Calculated properties

Ti2SiGe (P-6m2) was studied in rSCAN, where its volume equals 17.4 Å³ per atom.
Within r²SCAN+rVV10, Fe2CoNi (Pmm2) (+3.6% shear strain between [001] and [010]) is found to have a density of states within about 0.4 eV of the Fermi level of 0.785 states/eV per atom, a spin polarisation near the Fermi level of -67.09 % and a largest spin moment on one atom of 2.817 μB.
α-NaOH (Cmcm) was studied in DFT (PBEsol), where its electron effective mass equals 0.47 electron masses.
Within MEAM (force field), MnFeNi2 (Pmm2) (ε_[100] = -1.2%, uniaxial) is found to have a volume of 11.5 Å³ per atom.
Within MACE-MPA-0 (machine-learned potential), HfWS8 (P422) is found to have an elastic constant C44 of 29.46 GPa.
Within DFT (PBEsol), CeYIr6B4 (P6/mmm) is found to have a density of 14.83 g/cm³, a mean distance to the nearest neighbour of 2.367 Å, a lattice constant a of 5.396 Å, a lattice constant c of 6.330 Å and a mean distance from the Ir site to its 4 nearest neighbours of 2.221 Å.
TiSi2O6 (C2) was studied in DFT (PBEsol), where its formation energy equals -2.93 eV per atom.
CaSrO4 (I422) (ε_[001] = -1.5%, uniaxial) was studied in vdW-DF2, where its volume equals 13.5 Å³ per atom.
Within rev-vdW-DF2, MgZnF4 (I41/amd) (at 7.5 GPa) (remark: doubtful) is found to have a hole mass (harmonic mean over directions) of 2.422 m_e.
Sc2TaVO8 (I-4) (+3% biaxial strain in (001), no Poisson relaxation) was studied in r2SCAN meta-GGA, where its mean in-plane stress, positive in tension equals 11.79 GPa.
Y3Si6N11 (P4bm) was studied in DFT (PBEsol), where its lattice constant a equals 9.889 Å, its lattice constant c equals 4.847 Å, its density equals 4.129 g/cm³, its mean distance to the nearest neighbour equals 1.812 Å, its shortest distance from Si to its first shell of neighbours equals 1.678 Å and its longest distance from Si to its first shell of neighbours equals 1.753 Å.
Sn9Si7 (Cmm2) (+1.6% biaxial strain in (001), no Poisson relaxation) was studied in DFT (PBEsol), where its computed band gap equals 0.00 eV.
MgCd2Te3 (P3m1) was studied in DFT (PBEsol) (remark: without LO-TO splitting), where its highest zone-center phonon equals 256 cm⁻¹.
Within PET-OMAD-S (machine-learned potential), PtZnAl2 (P-3m1) is found to have a shear modulus (Hill average) of 17.38 GPa, a Young's modulus (Hill average) of 48.41 GPa, an elastic constant C11 of 74.33 GPa, an elastic constant C12 of 61.67 GPa, an elastic constant C13 of 61.38 GPa and an elastic constant C33 of 230.4 GPa.
HgBr (I4/mmm) was studied in PBEsol+D3(BJ) (remark: doubtful: it relaxed to a cell whose proportions differ from the given one's by over 8%), where its lowest optical phonon at the zone centre (negative if imaginary) equals 35.13 cm⁻¹.
Ba2FeNbO6 (P4/mmm) (+2.4% biaxial strain in the (001) plane) was studied in vdW-DF-C09, where its magnetic moment equals 0.40 μB per atom.
A nanosheet of MoS2 (-2% uniaxial strain along the shortest lattice vector) was studied in DFT-LDA, where its computed smallest direct gap equals 1.769 eV.
Within DFT (PBEsol), ZnO (R-3m) (on the lattice of NiO) is found to have an elastic constant C44 of 109.4 GPa, a Poisson's ratio (Hill average) of 0.355, a longitudinal speed of sound in a polycrystal of 7.465 km/s, a transverse speed of sound in a polycrystal of 3.539 km/s and an elastic Debye temperature of 575.4 K. Experimentally, unstrained ZnO (P63mc) has a longitudinal speed of sound of 6350 m/s and a transverse speed of sound of 2945 m/s (single crystal, thickness shear mode). Experimentally, unstrained ZnO (wurtzite, P63mc) has a Poisson's ratio of 0.35 (single crystal, average computed from measured stiffnesses) and a Debye temperature of 400 K (300 K).
InGaS2 (P4/mmm) was studied in DFT (PBE), where its bulk modulus equals 61 GPa.
YAlBN3 (P3m1) was studied in DFT (PBE), where its computed band gap equals 1.48 eV.
SiWSe5 (I4mm) was studied in DFT (PBEsol), where its formation energy equals 0.34 eV per atom.
Within DFT-LDA, wurtzite BP (P63mc) is found to have a bulk modulus of 175 GPa. Experimentally, BP (F-43m) has a bulk modulus of 173 GPa.
Within HSE06@PBE, ferroelectric LiNbO3 (R3c) (+4.5% shear strain between [1-100] and [0001]) is found to have a computed smallest direct gap of 5.354 eV. In experiments on unstrained LiNbO3 (R3c), the smallest direct gap is 4.12 eV (optical absorption).
Within PET-OMat-S (machine-learned potential), In2AlP2As (P3m1) is found to have a bulk modulus of 60 GPa.